Simulation summary

MACE-MPA-0 (machine-learned potential) gives LuNbO2Se2 (P-4m2, #115) (at p = 2 GPa) a cell volume per atom of 19.9 Å3/atom.

DFT-LDA gives Mg2SnZrS2O4 (I4/m) a cell volume per atom of 14.8 Å3/atom.

GGA-PBEsol gives LiCuGa2Se4 (I-4, #82) a formation energy from the elements of -0.67 eV/atom.

GGA-PBEsol predicts that Ni2Si (Pnma) has a cell volume per atom of 10.6 Å3/atom. Experiment gives Ni2Si (Pnma) a volume of 10.92 Å³/atom (diffraction).